First-principles data

* Pd3Hf in Pm-3m: WC electronic density of states near the Fermi level (within about 0.4 eV) 0.481 states/eV per atom
* SbB3O6 in C2: HSE calculated Eg^dir 5.816 eV
* Cs3RbAu2P2 in Pm, +1.5% biaxial strain in the (001) plane: optB88-vdW mean atomic volume 33.7 Å³ per atom
* BaGa2O4 in P21: SevenNet-0+D3(BJ) (machine-learned potential) mean atomic volume 16.0 Å³ per atom
* Bi2SnIn5SbTe in P1: MACE-MPA-0+D3(BJ) (machine-learned potential) Voigt–Reuss–Hill shear modulus 11.64 GPa, Young's modulus (Voigt–Reuss–Hill average) 31.79 GPa, maximum zone-centre phonon frequency ω_max of the modelled cell 185.9 cm⁻¹, ΔE_mix vs. P1 In5SnSb3Te and P1 In5SnBi3Te 0.796 meV atom⁻¹, νH 0.365, polycrystalline P-wave velocity 2.970 km/s
* Al2GaSb3 in I-4m2, under an applied pressure of 1.5 GPa: sX-LDA calculated Eg^dir 1.232 eV
* Na3WO3F3 in R3, +2.4% uniaxial strain along [0001], other dimensions held: HSE calculated Eg^dir 6.353 eV
* Au3Cr in Pm-3m: rSCAN formation energy -0.06 eV/atom
* BaAu2GaGe in I-4m2, -0.75% biaxial strain in the (110) plane: SevenNet-0 (machine-learned potential) mean atomic volume 23.9 Å³ per atom
* NaBO2 in Cc: mBJ (remark: doubtful) reciprocal of the direction-averaged inverse hole effective mass 4.393 mₑ
* NiSi2 in Fm-3m, under biaxial strain of -2.25% in the (110) plane: GFN1-xTB (tight binding) (remark: without LO-TO splitting) ω_max(Γ) 242 cm⁻¹
* Y2C3N6 in C2/m, under biaxial strain of -1.5% in the (001) plane: HSE calculated band gap Eg 3.54 eV
* Al4InN5 in Imm2: GGA-PBEsol calculated Eg^dir 2.173 eV; vs experimental value: Al0.8In0.2N (alloy, P63mc): band gap = 4.24 eV (film, along c, 300 K, spectroscopic ellipsometry)
* WVSi2C4 in P3m1, in the unit cell of NbWSi2C4: r²SCAN minimum optical phonon frequency ω_min at the Γ point (imaginary modes negative) 97.42 cm⁻¹
* TiNiCo4 in F-43m: r²SCAN (remark: doubtful) electronic density of states near the Fermi level (within about 0.2 eV) 1.117 states/eV per atom, degree of spin polarisation around EF -63.24 %, largest atomic spin magnetic moment 1.804 Bohr magnetons
* Zn3Mg2S2Se3 in R3m: HSE electron band mass 0.18 mₑ
* Ag2IrRuLa4 in Pm: PET-OMat-S (machine-learned potential) Voigt–Reuss–Hill shear modulus 15.37 GPa, Young's modulus (Voigt–Reuss–Hill average) 41.77 GPa, maximum zone-centre phonon frequency ω_max of the modelled cell 137.9 cm⁻¹, ΔE_mix vs. P21/m La2IrAg and P21/m La2RuAg -4.125 meV atom⁻¹, νH 0.359, polycrystalline P-wave velocity 2.921 km/s
* NbTaN2 in Pmm2: PET-MAD-S 1.6 (machine-learned potential) formation energy -1.33 eV/atom
* argutite (GeO2), uniaxial strain ∥ [001]: -2%: PET-OMat-S (machine-learned potential) E_strain 4.904 meV atom⁻¹, σ_uniaxial (tensile > 0) -8.205 GPa
* Nb2TaTiC2 in P3m1: GGA-PBEsol calculated band gap Eg 0.00 eV
* MgAs2 in I4122: GGA-PBEsol incompressibility 41 GPa
* CuAgF6 in P312, strained +2.4% in shear between [11-20] and [1-100]: SCAN+rVV10 largest atomic spin magnetic moment 1.067 Bohr magnetons
* Hf2ZrTi3N6 in C2/m, -1.6% uniaxial strain along [100]: GGA-PBEsol electronic density of states near the Fermi level (within about 0.4 eV) 0.377 states/eV per atom, E_strain 3.307 meV atom⁻¹, σ_uniaxial (tensile > 0) -6.414 GPa
* Ce2O2Se in P-3m1, on the lattice of Ce2O2S: MACE-MPA-0 (machine-learned potential) (remark: without LO-TO splitting) ω_max(Γ) 359 cm⁻¹
* Y3Au2In in P4/mmm, +1% biaxial strain in the (100) plane: r²SCAN cell parameter along the c axis 11.27 angstrom, crystal density 8.769 g/cm³, ⟨dNN⟩ 3.126 angstrom, shortest bond length from Au to its first coordination sphere 3.081 angstrom, largest Au–ligand distance in the first coordination shell 3.149 angstrom, out-of-plane strain ε⊥ for the (100) orientation -1.162 %
* HgSbS3 in Cmc21: r²SCAN+D3(BJ) electronic density of states near the Fermi level (within about 0.2 eV) 0.307 states/eV per atom
* Rb2Cs4PAs in P-6m2: TM calculated band gap Eg 0.00 eV
* LuRb2CsI6 in R3: GGA-PBEsol incompressibility 10 GPa
* Pb2Hg2S3Se in R-3m: PET-OMAD-S (machine-learned potential) elastic stiffness coefficient c44 12.85 GPa, νH 0.424, polycrystalline P-wave velocity 2.958 km/s, transverse acoustic velocity vT in polycrystalline form 1.075 km/s, Debye temperature from elastic constants 127.1 K
* KRbCs2F4 in P2/m: HSE crystal density 3.962 g/cm³, ⟨dNN⟩ 2.847 angstrom, lattice parameter along the a axis 7.091 angstrom, unit-cell parameter b 4.095 angstrom, cell parameter along the c axis 7.133 angstrom, β angle of the conventional unit cell 109.3 °
* ScYLa2 in Pmmm: r²SCAN+SOC formation energy 0.04 eV/atom
* VDyO4 in I41/amd: GGA-PBEsol mean atomic volume 13.2 Å³ per atom; vs experimental value: volume = 13.42 Å³/atom (diffraction)